How well do first-principles methods describe CaNb2O4 (Pbcm)?

Volume
- calculated, r²SCAN+rVV10: 12.46 Å³/atom
- calculated, r²SCANh: 12.47 Å³/atom
- calculated, GGA-PBEsol: 12.37 Å³/atom
- calculated, PBE0: 12.44 Å³/atom
- calculated, HSE06 hybrid DFT: 12.47 Å³/atom
- calculated, r2SCAN meta-GGA: 12.56 Å³/atom
- experiment: 12.55 Å³/atom (diffraction)